First-principles data

Crystal, Space group, Theory, Largest local moment [Bohr magnetons], Spontaneous magnetization [T], Ferromagnetic stabilization energy relative to the lowest competing magnetic order [meV per magnetic atom], expt.
MnO2, Fd-3m, HSE06, 2.62, 0.00, -5, "MnO2 (rutile, P42/mnm): ordered moment 2.34 μB (for Mn, neutron scattering)"